{"compound": "Cu2CoSnS4", "space_group": "I-42m", "method": "r2SCAN+D4", "atomic volume [Å³ per atom]": 19, "experiment": "volume = 19.63 Å³/atom (diffraction)"}
{"compound": "rock-salt NaBr", "space_group": "Fm-3m", "method": "PBEsol", "a-axis lattice constant [angstrom]": 5.927, "experiment": "a = 5.96 Å (rock-salt (B1), 298 K)"}
{"compound": "ZnSe (zinc selenide)", "method": "PET-OMAD, harmonic, on a structure that the potential relaxed and DFT didn't", "zone-center TO phonon frequency [cm-1]": 208, "experiment": "zone-centre TO phonon = 205 cm⁻¹ (single crystal, 298 K, approximate, undoped, Raman spectroscopy)"}
{"compound": "KCl (potassium chloride)", "method": "PBE+D3", "frequency of the highest optical mode at Γ with LO–TO splitting [cm-1]": 210, "ωLO(q → 0) [cm-1]": 210, "experiment": "zone-centre LO phonon = 214 cm⁻¹ (infrared reflectivity oscillator fit)"}
{"compound": "PbCl2-type stannous chloride", "method": "vdW-DF3-opt2", "a-axis lattice constant [angstrom]": 7.691, "b-axis length [angstrom]": 4.376, "cell length c [angstrom]": 9.170, "experiment": "a = 7.793, b = 4.43, c = 9.207 Å (diffraction, on the paper's own axes)"}
{"compound": "LuMnO3", "space_group": "P63cm", "method": "HSE06+D3", "net spin moment [μ_B/atom]": 0.3}
{"compound": "tetragonal thallium indium diselenide", "method": "AM05", "compression modulus [GPa]": 25}
{"compound": "MnP-type PdGe", "space_group": "Pnma", "method": "PBEsol", "atomic volume [Å³ per atom]": 16, "experiment": "volume = 15.75 Å³/atom (diffraction)"}